With SevenNet-0 (machine-learned potential), we obtain for V4N (Pm-3m) a longitudinal wave velocity of the polycrystalline aggregate of 8.074 km/s, an aggregate shear-wave velocity VS of 3.121 km/s and an elastic-constant Debye temperature TD of 464.1 K.

With GFN1-xTB (tight binding), we obtain for Rh7Cd (Fm-3m) a longitudinal wave velocity of the polycrystalline aggregate of 4.989 km/s, an aggregate shear-wave velocity VS of 2.721 km/s and an elastic-constant Debye temperature TD of 371.9 K.

Calculations on MnZn (P4/mmm, #123) (at the lattice parameters of MnAl) with GGA-PBEsol yield a longitudinal wave velocity of the polycrystalline aggregate of 4.877 km/s, an aggregate shear-wave velocity VS of 2.580 km/s and an elastic-constant Debye temperature TD of 367.4 K.

Calculations on Mo12IrRh3 (Fm-3, #202) with SevenNet-0 (machine-learned potential) yield a longitudinal wave velocity of the polycrystalline aggregate of 5.791 km/s, an aggregate shear-wave velocity VS of 2.544 km/s and an elastic-constant Debye temperature TD of 342.8 K.

With EAM (force field), we obtain for TiPtPb (F-43m) a longitudinal wave velocity of the polycrystalline aggregate of 3.348 km/s, an aggregate shear-wave velocity VS of 1.016 km/s and an elastic-constant Debye temperature TD of 120.2 K.

With SevenNet-0 (machine-learned potential), we obtain for antifluorite Mg2Ge (Fm-3m) a longitudinal wave velocity of the polycrystalline aggregate of 4.947 km/s, an aggregate shear-wave velocity VS of 2.568 km/s and an elastic-constant Debye temperature TD of 305.3 K. As measured, it has a Debye temperature of 488 K (calorimetric, specific heat).

With r²SCAN, we obtain for Mn2AlGa (P4/mmm) a longitudinal wave velocity of the polycrystalline aggregate of 6.073 km/s, an aggregate shear-wave velocity VS of 3.701 km/s and an elastic-constant Debye temperature TD of 512.2 K.

With GGA-PBEsol, we obtain for CoNiInSb (Pmma) a longitudinal wave velocity of the polycrystalline aggregate of 4.667 km/s, an aggregate shear-wave velocity VS of 2.357 km/s and an elastic-constant Debye temperature TD of 307.6 K.

With PET-OMat-S+D3(BJ) (machine-learned potential), we obtain for Al4AsSb3 (Pc, #7) a longitudinal wave velocity of the polycrystalline aggregate of 4.883 km/s, an aggregate shear-wave velocity VS of 2.719 km/s and an elastic-constant Debye temperature TD of 299.0 K.

Calculations on Sr2Mg2SiGe (Ima2) with GGA-PBEsol yield a longitudinal wave velocity of the polycrystalline aggregate of 4.944 km/s, an aggregate shear-wave velocity VS of 3.010 km/s and an elastic-constant Debye temperature TD of 337.0 K.

Calculations on IrPb2 (Fm-3m, #225) with MACE-MPA-0 (machine-learned potential) yield a longitudinal wave velocity of the polycrystalline aggregate of 3.034 km/s, an aggregate shear-wave velocity VS of 1.459 km/s and an elastic-constant Debye temperature TD of 166.8 K.

With PET-OMat-S (machine-learned potential), we obtain for InAl2Ga2Sb5 (Cc, #9) a longitudinal wave velocity of the polycrystalline aggregate of 3.972 km/s, an aggregate shear-wave velocity VS of 2.267 km/s and an elastic-constant Debye temperature TD of 237.9 K.

With GGA-PBEsol, we obtain for WC-type WN a longitudinal wave velocity of the polycrystalline aggregate of 6.339 km/s, an aggregate shear-wave velocity VS of 3.373 km/s and an elastic-constant Debye temperature TD of 519.9 K.

Calculations on ZrRuCoIn (F-43m, #216) with MACE-MPA-0 (machine-learned potential) yield a longitudinal wave velocity of the polycrystalline aggregate of 5.175 km/s, an aggregate shear-wave velocity VS of 2.773 km/s and an elastic-constant Debye temperature TD of 363.0 K.

With PET-MAD-S 1.6 (machine-learned potential), we obtain for FrKAlAgCl6 (F-43m, #216) a longitudinal wave velocity of the polycrystalline aggregate of 3.686 km/s, an aggregate shear-wave velocity VS of 1.989 km/s and an elastic-constant Debye temperature TD of 222.2 K.

With r²SCAN, we obtain for CuFeSb (P4/nmm, #129) a longitudinal wave velocity of the polycrystalline aggregate of 4.460 km/s, an aggregate shear-wave velocity VS of 2.326 km/s and an elastic-constant Debye temperature TD of 307.9 K.

With PET-OMAD-S (machine-learned potential), we obtain for Mg3HgS4 (P-43m, #215) a longitudinal wave velocity of the polycrystalline aggregate of 4.680 km/s, an aggregate shear-wave velocity VS of 2.141 km/s and an elastic-constant Debye temperature TD of 252.1 K.

With GGA-PBEsol, we obtain for TaNbB4 (Cmmm, #65) a longitudinal wave velocity of the polycrystalline aggregate of 7.835 km/s, an aggregate shear-wave velocity VS of 4.688 km/s and an elastic-constant Debye temperature TD of 740.8 K.

Calculations on Si4AsN3O2 (Cc, #9) (P1 ordering, 31% unlike pairs) with GGA-PBEsol yield a longitudinal wave velocity of the polycrystalline aggregate of 8.014 km/s, an aggregate shear-wave velocity VS of 4.762 km/s and an elastic-constant Debye temperature TD of 662.5 K.

Calculations on MnFe3PdNi5 (Pmm2) with GGA-PBEsol yield a longitudinal wave velocity of the polycrystalline aggregate of 4.891 km/s, an aggregate shear-wave velocity VS of 2.872 km/s and an elastic-constant Debye temperature TD of 422.9 K.

With GGA-PBEsol, we obtain for NbW5Mo2 (P4/mmm, #123) a longitudinal wave velocity of the polycrystalline aggregate of 5.578 km/s, an aggregate shear-wave velocity VS of 3.052 km/s and an elastic-constant Debye temperature TD of 404.0 K.

Calculations on SrPb3Po4 (Pm-3m, #221) with PET-MAD-S 1.6 (machine-learned potential) yield a longitudinal wave velocity of the polycrystalline aggregate of 2.440 km/s, an aggregate shear-wave velocity VS of 1.090 km/s and an elastic-constant Debye temperature TD of 109.1 K.

With HSEsol, we obtain for Ru2CoSi (F-43m) (remark: doubtful: the cell is unstable against strain in DFT) a longitudinal wave velocity of the polycrystalline aggregate of 6.119 km/s, an aggregate shear-wave velocity VS of 3.013 km/s and an elastic-constant Debye temperature TD of 431.8 K.

With PET-MAD-S 1.6 (machine-learned potential), we obtain for Pt7Pd (Fm-3m, #225) a longitudinal wave velocity of the polycrystalline aggregate of 3.551 km/s, an aggregate shear-wave velocity VS of 1.265 km/s and an elastic-constant Debye temperature TD of 172.2 K.

Calculations on Nb6CoPt (Pm-3, #200) with PET-OMat-S (machine-learned potential) yield a longitudinal wave velocity of the polycrystalline aggregate of 5.583 km/s, an aggregate shear-wave velocity VS of 3.000 km/s and an elastic-constant Debye temperature TD of 387.5 K.

Calculations on HfNi4Zn (F-43m, #216) with PET-OMat-S (machine-learned potential) yield a longitudinal wave velocity of the polycrystalline aggregate of 5.106 km/s, an aggregate shear-wave velocity VS of 2.744 km/s and an elastic-constant Debye temperature TD of 390.5 K.

With r²SCAN, we obtain for YTaN2O (Ima2, #46) a longitudinal wave velocity of the polycrystalline aggregate of 6.522 km/s, an aggregate shear-wave velocity VS of 3.513 km/s and an elastic-constant Debye temperature TD of 504.1 K.

With GGA-PBEsol, we obtain for Ni2Pt (P-3m1, #164) a longitudinal wave velocity of the polycrystalline aggregate of 5.216 km/s, an aggregate shear-wave velocity VS of 2.746 km/s and an elastic-constant Debye temperature TD of 396.2 K.

With r²SCAN, we obtain for Pt2NiCo3 (C2/m, #12) a longitudinal wave velocity of the polycrystalline aggregate of 4.817 km/s, an aggregate shear-wave velocity VS of 2.443 km/s and an elastic-constant Debye temperature TD of 351.1 K.

With MEAM (force field), we obtain for CoNi7 (Fm-3m, #225) a longitudinal wave velocity of the polycrystalline aggregate of 6.000 km/s, an aggregate shear-wave velocity VS of 3.252 km/s and an elastic-constant Debye temperature TD of 486.5 K.

Calculations on NbCo4Al (F-43m) with PET-OMat-S (machine-learned potential) yield a longitudinal wave velocity of the polycrystalline aggregate of 6.090 km/s, an aggregate shear-wave velocity VS of 2.967 km/s and an elastic-constant Debye temperature TD of 431.2 K.

With PET-MAD-S 1.6 (machine-learned potential), we obtain for Zr2Ru6C (Fm-3m, #225) a longitudinal wave velocity of the polycrystalline aggregate of 5.471 km/s, an aggregate shear-wave velocity VS of 2.492 km/s and an elastic-constant Debye temperature TD of 345.0 K.